DFT results

Crystal; Symmetry; Case; Theory; Remark; Result; expt.
ordered MgSe₀.₇₅Te₀.₂₅(010); Cm, #8; 8.6 Å thick film; DFT-LDA; -; calculated band gap 2.57 eV; -
IGZO; Imma, #74; -; PBE0@PBE; -; "calculated widest gap near the Fermi level 4.047 eV; calculated gap between filled and empty levels 4.047 eV"; InGaZnO4 (phase not stated): band gap 3.4 eV
Ni; Fm-3m; -; RPBE; -; magnetic moment 0.66 μB/atom; saturation moment per atom 0.62 μB (experimental value quoted from the CRC Handbook)
HfMo intermetallic; Cmmm, #65; (010) surface plane, 12.3 Å thick film; GGA-PBE; -; work function 4.03 eV; -
rubidium molybdenum telluride (RbMo₃Te₃); P6₃/m, #176; (0001) surface plane, 4.6 Å thick film; GGA-PBE; -; ionization potential 4.47 eV; -
ordered Sn₀.₂₅Si₀.₂₅Ge₀.₅; P4̄m2, #115; neutral Sn vacancy defect, vs. pure elements, 32 atoms/cell; PET-MAD-S 1.6 (machine-learned potential); -; formation energy 2.16 eV; -
lutetium indium oxide (LuInO₃); R3̄, #148; -; HSE06@PBE; -; calculated band gap 4.60 eV; -
TaS2; -; sheet; GGA-PBEsol; -; work function 5.94 eV; -
platinum diselenide; -; substitutional In on the Pt site in a sheet, In doping level: 25%; WC; -; work function 5.54 eV; -
HfTiSO; P3m1, #156; -; GGA-PBEsol; -; calculated gap between filled and empty levels 0.000 eV; -
C15 TaV₂; -; -; r2SCAN+SOC; -; density of states within about 0.4 eV of the Fermi level 0.962 states/eV per atom; -
Al₄TeSeS₂; P3m1, #156; substitutional Si on the Al site (site 3 of 4), 1/16 substitution; DFT-LDA; doubtful; "net spin moment of the cell 0.000 μB; largest spin moment on one atom 0.000 μB"; -